DFT results

## Mg2FeIr4Ge3 (space group P-4m2)
PET-OMat-S (machine-learned potential) results
bulk modulus B: 144 GPa

## Ag5Ni3 (space group P2/m)
r2SCAN meta-GGA results
bulk modulus B: 132 GPa

## ordered Sn0.5Ge0.5S (space group No. 123)
DFT (PBEsol) results
bulk modulus B: 66 GPa

## In6GaAs7 (indium gallium arsenide) (space group No. 146)
r2SCAN meta-GGA results
bulk modulus B: 59 GPa

## LuBiO4 (lutetium bismuth oxide) (space group No. 13)
SevenNet-l3i5 (machine-learned potential) results
remark: doubtful
bulk modulus B: 130 GPa

## Pt8Li intermetallic (space group No. 139)
MACE-MPA-0 (machine-learned potential) results
bulk modulus B: 219 GPa

## SrCoSb (strontium cobalt antimonide) (space group No. 194)
r2SCAN meta-GGA results
remark: doubtful: the run may have ended in a false, metastable or unconverged electronic or spin state
bulk modulus B: 63 GPa

## α-silver gallium oxide (space group No. 166)
DFT (PBEsol) results
bulk modulus B: 156 GPa
measured: bulk modulus 172 GPa (delafossite, powder, high-pressure X-ray diffraction)